Computed values

MACE-MPA-0 (machine-learned potential) gives FeAl (space group Pm-3m) a cell volume per atom of 11.7 Å^3/atom. Experimentally, it has a volume of 12.32 Å³/atom (diffraction).